U2Fe2Sn (P4/mbm): theory against experiment

Volume. In the lab it is 18.34 Å³/atom (diffraction). Calculations give 17.96 Å³/atom with MACE-MPA-0 (machine-learned potential), 18.83 Å³/atom with DFT-r2SCAN, 17.05 Å³/atom with DFT-PBEsol and 17.78 Å³/atom with PET-OMat-S (machine-learned potential).

Lattice constant a. Measurements give 7.296 Å (X-ray diffraction). Calculations give 7.245 Å with DFT-r2SCAN and 7.173 Å with DFT-PBEsol.

Lattice constant c. Measurements give 3.446 Å (X-ray diffraction). Calculations give 3.324 Å with DFT-r2SCAN and 3.314 Å with DFT-PBEsol.